formula	space group	case	method	result	experimental value
SnGeSi	No. 25	-1.5% uniaxial strain along [001]	r²SCAN	lattice parameter along the a axis 4.157 Å; cell parameter along the b axis 4.188 Å; length of lattice vector c 17.49 Å; mass density 4.787 g/cm^3; mean NN distance 2.507 Å; minimum first-shell coordination distance d_min of Si 2.422 Å	-
Hf2SnSiO8	No. 119	-	r²SCAN	lattice parameter along the a axis 6.679 Å; length of lattice vector c 6.377 Å; mass density 7.377 g/cm^3; mean NN distance 1.834 Å; minimum first-shell coordination distance d_min of Sn 1.912 Å; first-shell Sn bond distance (max.) 1.912 Å	-
NiGe2	No. 64	-	r²SCAN	lattice parameter along the a axis 10.83 Å; cell parameter along the b axis 5.736 Å; length of lattice vector c 5.724 Å; mass density 7.617 g/cm^3; mean NN distance 2.483 Å; minimum first-shell coordination distance d_min of Ge 2.479 Å	a = 10.83, b = 5.763, c = 5.762 Å (on the paper's own axes)
Hf3SiO8	No. 71	Immm order	r²SCAN	lattice parameter along the a axis 6.175 Å; cell parameter along the b axis 6.563 Å; length of lattice vector c 6.627 Å; mass density 8.552 g/cm^3; mean NN distance 1.908 Å	-
AlB3N2As2	No. 25	at 2 GPa	rev-vdW-DF2	lattice parameter along the a axis 3.162 Å; cell parameter along the b axis 6.023 Å; length of lattice vector c 5.484 Å; mass density 3.772 g/cm^3; mean NN distance 1.628 Å; minimum first-shell coordination distance d_min of B 1.378 Å	-
NaFe4V3O12	No. 2	-	PBE+U	lattice parameter along the a axis 5.975 Å; cell parameter along the b axis 6.679 Å; length of lattice vector c 6.685 Å	-
YNiB2C2	No. 139	-	PBE	lattice parameter along the a axis 7.613 Å; length of lattice vector c 7.952 Å	-
51R-SiC	R3m	+0.75% uniaxial strain along [0001]	r²SCAN	lattice parameter along the a axis 3.077 Å; length of lattice vector c 129.4 Å; mass density 3.202 g/cm^3; mean NN distance 1.887 Å; minimum first-shell coordination distance d_min of C 1.886 Å; first-shell C bond distance (max.) 1.905 Å	unstrained SiC (51R, R3m): a = 3.08, c = 129 Å, density = 3.218 g/cm³ (300 K)